Simulation summary

## TaRu6N7 (R-3), on the lattice of TaNb6N7
optB88-vdW results
remark: doubtful: the average over energy may be far from the value at the Fermi level itself, and can even change the other way
mean density of states in a window of roughly ±0.4 eV centred on EF: 0.478 states/eV per atom

## cubic Au1 Ni3 (Pm-3m, #221)
PET-OMat-S (machine-learned potential) results
G_Hill: 68.03 GPa
Young's modulus (Voigt–Reuss–Hill average): 181.9 GPa
C11: 241.2 GPa
C12: 158.5 GPa
C44: 95.02 GPa
Voigt-Reuss-Hill Poisson ratio ν_VRH: 0.337

## Mg11La5Co6 (Cmmm)
DFT-PBE results
max. atomic spin moment ms: 0.590 μ_B

## hexagonal N2 Ta1 V1 (P-6, #174), under uniaxial strain of +0.75% in the [0001] direction
DFT-PBE results
strain-induced change in total energy: 0.947 meV/atom
axial stress under uniaxial loading (tensile positive): 4.261 GPa

## hexagonal La1 Mg2 Mn9 (P63/mmc, #194)
DFT-PBE results
average volume per atom: 15 Å³ per atom

## orthorhombic Ca1 Mg1 O6 Ti2 (Imm2, #44)
DFT-PBEsol results
electron effective mass: 0.89 m0

## cubic Nb (Fm-3m, #225)
vdW-DF-cx results
mean density of states in a window of roughly ±0.2 eV centred on EF: 1.499 states/eV per atom
average band velocity magnitude at EF: 5.176 10⁵ m/s

## trigonal Al2 B2 N3 P1 (P3m1, #156)
DFT-PBEsol results
electron effective mass: 0.56 m0

## monoclinic Ge1 O4 Si1 (P21, #4), lattice fixed to that of SnSiO4
HSE06@PBE results
calculated band gap Eg: 5.8 eV

## hexagonal Hf1 N2 Zr1 (P-6m2, #187), ε_biax = +1.5% in the (10-10) plane
DFT-PBEsol results
remark: doubtful
average band velocity magnitude at EF: 4.748 10⁵ m/s

## orthorhombic Al1 In2 P3 (Imm2, #44)
DFT-PBEsol results
calculated min. direct gap: 1.291 eV

## wurtzite InP (P63mc, #186), ε_biax = +1% in the (0001) plane
PET-OMAD-S+D3(BJ) (machine-learned potential) results
remark: without LO-TO splitting
highest optical phonon frequency at Γ: 335 cm^-1
expt.: unstrained InP (zinc blende, F-43m): highest zone-centre phonon 305 cm⁻¹ (single crystal, 300 K, Raman scattering)

## rhombohedral Al8 As5 P3 (R3m, #160)
DFT-PBEsol results
directionally averaged hole effective mass (harmonic mean): 0.346 m0

## wurtzite MgO, +2.25% [1-100]/[11-20] shear strain
DFT-PBE results
calculated band gap Eg: 3.5 eV
expt.: unstrained MgO (Fm-3m): band gap 7.7 eV (direct, optical)

## HfZrMo4 (F-43m)
DFT-PBE results
mean density of states in a window of roughly ±0.2 eV centred on EF: 0.548 states/eV per atom

## rocksalt VC (Fm-3m, #225), ε_biax = +1% in the (001) plane
DFT-PBEsol results
lowest optical-branch frequency at the BZ center (negative for an imaginary mode): 540.2 cm^-1

## orthorhombic As1 Cl1 Cu1 In1 (I212121, #24), ε_biax = +3.6% in the (001) plane
DFT-PBEsol results
average volume per atom: 24 Å³ per atom

## tetragonal O2 Zr1 (P42/nmc, #137), ε_biax = -0.5% in the (001) plane
rev-vdW-DF2 results
remark: doubtful: the cell isn't fully relaxed
strain-induced change in total energy: 1.067 meV/atom
avg. in-plane stress (+ = tension): -2.855 GPa

## Sb2 Se2 Te1, freestanding sheet, +4.5% in-plane biaxial strain
DFT-PBE results
remark: doubtful
electron affinity (EA): 5.0 eV

## tetragonal Li1 Na1 O1 (P4/nmm, #129)
MACE-MPA-0 (machine-learned potential) results
formation energy from the elements: -1.6 eV atom⁻¹

## tetragonal Ag1 Al9 Cu1 Ir1 (P4mm, #99)
PBEsol+SOC results
mean density of states in a window of roughly ±0.4 eV centred on EF: 0.344 states/eV per atom

## Cd3ZnTe2Se2 (Pm), -2.25% biaxial strain in the (001) plane
DFT-PBEsol results
unit-cell parameter a: 6.960 Å
unit-cell edge length b: 4.255 Å
cell length c: 7.746 Å
calculated density: 5.905 g/cm^3
average distance from each atom to its closest neighbor: 2.567 Å
minimum first-shell coordination distance d_min of Se: 2.424 Å

## orthorhombic Cd2 Mg1 Se4 Zn1 (Amm2, #38), under uniaxial strain of -1.2% in the [100] direction
DFT-PBEsol results
strain-induced change in total energy: 0.655 meV/atom
axial stress under uniaxial loading (tensile positive): -0.603 GPa

## alpha-quartz-type GaAsO4, ε_biax = -3% in the (11-20) plane
DFT-PBE results
electron effective mass: 0.43 m0